In experiments on DyVO4 (I41/amd), the C66 is 15 GPa. DFT (PBEsol) predicts that DyVO4 (I41/amd) has a single-crystal elastic constant C33 of 327 GPa, a single-crystal elastic constant C44 of 46.3 GPa and a single-crystal elastic constant C66 of 17.3 GPa.
HSE06 hybrid DFT gives tetragonal zircon BiVO4 (I41/amd) a single-crystal elastic constant C33 of 297 GPa, a single-crystal elastic constant C44 of 39.4 GPa and a single-crystal elastic constant C66 of 11.4 GPa.
HSEsol predicts that perovskite F$_3$KNi has a single-crystal elastic constant C33 of 176 GPa, a single-crystal elastic constant C44 of 39.4 GPa and a single-crystal elastic constant C66 of 39.4 GPa.
HSE06+D3 gives Cl$_4$Cs$_2$Cu (Pnma) a single-crystal elastic constant C33 of 27.1 GPa, a single-crystal elastic constant C44 of 0.8 GPa and a single-crystal elastic constant C66 of 4.5 GPa.
In experiments on NaBrO3 (P213), the C44 is 15 GPa (cubic, single crystal, 298 K). PBE+D3 predicts that cubic sodium bromate (P213) has a single-crystal elastic constant C33 of 58.7 GPa, a single-crystal elastic constant C44 of 16.2 GPa and a single-crystal elastic constant C66 of 16.2 GPa.
optB86b-vdW gives clinopyroxene CaMgO$_6$Si$_2$ a single-crystal elastic constant C33 of 261 GPa, a single-crystal elastic constant C44 of 78.7 GPa and a single-crystal elastic constant C66 of 75.2 GPa.
r2SCAN+D4 predicts that szomolnokite (FeSO$_4$·H$_2$O) has a single-crystal elastic constant C33 of 72.1 GPa, a single-crystal elastic constant C44 of 25.0 GPa and a single-crystal elastic constant C66 of 28.3 GPa.
As measured, Al2MgO4 (Fd-3m) has a C44 of 157.58 GPa (spinel, single crystal, 298 K). revPBE predicts that Al$_2$MgO$_4$ spinel has a single-crystal elastic constant C33 of 245 GPa, a single-crystal elastic constant C44 of 138 GPa and a single-crystal elastic constant C66 of 138 GPa.
As measured, Si2W (I4/mmm) has a C33 of 552.3 GPa, a C44 of 211.6 GPa and a C66 of 217.5 GPa. HSEsol predicts that tetragonal Si$_2$W (I4/mmm) has a single-crystal elastic constant C33 of 618 GPa, a single-crystal elastic constant C44 of 236 GPa and a single-crystal elastic constant C66 of 231 GPa.
HSEsol gives As$_2$In$_2$Sr (P6$_3$/mmc) a single-crystal elastic constant C33 of 98.6 GPa, a single-crystal elastic constant C44 of 32.7 GPa and a single-crystal elastic constant C66 of 36.7 GPa.
optB86b-vdW predicts that η′-Cu$_6$Sn$_5$ has a single-crystal elastic constant C33 of 134 GPa, a single-crystal elastic constant C44 of 32.5 GPa and a single-crystal elastic constant C66 of 39.4 GPa.
r2SCAN meta-GGA gives spinel FeO$_4$V$_2$ a single-crystal elastic constant C33 of 286 GPa, a single-crystal elastic constant C44 of 71.1 GPa and a single-crystal elastic constant C66 of 71.1 GPa.
vdW-DF3-opt2 gives monoclinic Cu$_2$GeS$_3$ a single-crystal elastic constant C33 of 132 GPa, a single-crystal elastic constant C44 of 27.0 GPa and a single-crystal elastic constant C66 of 37.9 GPa.
RPBE gives spinel-type C$_4$HgK$_2$N$_4$ a single-crystal elastic constant C33 of 18.0 GPa, a single-crystal elastic constant C44 of 3.1 GPa and a single-crystal elastic constant C66 of 3.1 GPa.
r2SCAN+rVV10 gives filled skutterudite CeFe4P12 a single-crystal elastic constant C33 of 383 GPa, a single-crystal elastic constant C44 of 141 GPa and a single-crystal elastic constant C66 of 141 GPa.
r2SCAN meta-GGA gives spinel Ga$_2$O$_4$Zn (Fd$\bar{3}$m) a single-crystal elastic constant C33 of 271 GPa, a single-crystal elastic constant C44 of 119 GPa and a single-crystal elastic constant C66 of 119 GPa.